[MEAM (force field)] CoCu (C2/m): Voigt–Reuss–Hill shear modulus = 70.39 GPa, Hill Young's modulus EH = 185.8 GPa
[PET-MAD-S 1.6 (machine-learned potential)] hafnium tin sulfide (HfSnS4) (Imma): E_f = -1.14 eV per atom
[GGA-PBE] C15 NbCr2 (Fd-3m), Mo-on-Cr substitution, on 1 of 16 sublattice sites (remark: doubtful): density of electronic states g(E) within roughly 0.4 eV on either side of the Fermi level = 1.045 states/eV per atom
[DFT-LDA] Al2Cu intermetallic (P-3m1): density of electronic states g(E) within roughly 0.4 eV on either side of the Fermi level = 0.253 states/eV per atom
[GGA-PBE] PtCuAl4 (I422), neutral Al-on-Cu antisite, 24-atom cell: density of electronic states g(E) within roughly 0.4 eV on either side of the Fermi level = 0.369 states/eV per atom
[PBE+D3(BJ)] BiSbSeTe2 (R3m), sheet, 2 layers: energy of cleavage = 0.47 J m⁻²
[vdW-DF-cx] B1 rubidium chloride, (001) face, film 6.5 angstroms in thickness: CBM depth below vacuum = 0.35 eV; vs expt.: RbCl (Fm-3m): electron affinity 0.5 eV (film, photoelectric yield with synchrotron radiation)
[GGA-PBE] nickel manganese oxide (Ni6MnO8) (R-3m): largest local magnetic moment (spin contribution) = 2.474 Bohr magnetons
[HSE] ordered Cs0.5K0.5Br (R-3m), (11-20) face, film 7.5 angstroms in thickness: CBM depth below vacuum = 1.45 eV
[SevenNet-0 (machine-learned potential)] Sn2SiGeO8 (Immm): Voigt–Reuss–Hill shear modulus = 107.0 GPa, Hill Young's modulus EH = 275.2 GPa, highest Γ-point phonon frequency of the simulation cell = 786.8 cm^-1, E_mix (ref. SnGeO4 and SnSiO4, both Cmmm) = 4.600 meV per atom, polycrystalline Poisson's ratio ν (Hill average) = 0.286, longitudinal sound speed in the polycrystalline material = 7.695 km/s
[r²SCAN] WC-type TaC (P-6m2), Mo substituting for Ta, 1 in 18: energy of substitution = 0.15 eV
[PBE0] sellaite (magnesium difluoride): calculated min. direct gap = 10.15 eV; vs expt.: band gap 12.4 eV (reflectance)
[GGA-PBE] face-centered cubic gold: polycrystalline Poisson's ratio ν (Hill average) = 0.436, longitudinal sound speed in the polycrystalline material = 3.017 km/s, transverse sound velocity vt of the polycrystalline aggregate = 1.014 km/s, θD^el = 131.2 K, highest Γ-point phonon frequency of the simulation cell = 145.2 cm^-1; vs expt.: Poisson's ratio 0.44 (annealed), longitudinal speed of sound 3.24 km/s (polycrystal, 295 K), transverse speed of sound 1.2 km/s (polycrystal, 295 K), Debye temperature 165 K (fcc)
[r²SCAN] ordered W0.75Mo0.25O3 (Amm2), F-on-O substitution (site 1 of 5), on 1 of 24 sublattice sites: calculated maximum bandgap in the neighbourhood of the Fermi energy = 0.754 eV, calculated energy of the lowest unoccupied state relative to the highest occupied state = 0.000 eV
[GGA-PBE] lutetium aluminum oxide (LuAl3O6) (R3), neutral Lu-site vacancy, cell size N_atoms = 40: total spin magnetic moment of the cell = 2.999 Bohr magnetons, largest local magnetic moment (spin contribution) = 0.396 Bohr magnetons
[TPSS] LiMgPtSn intermetallic (F-43m), Zn-on-Mg substitution, on 1 of 8 sublattice sites: density of electronic states g(E) within roughly 0.4 eV on either side of the Fermi level = 0.253 states/eV per atom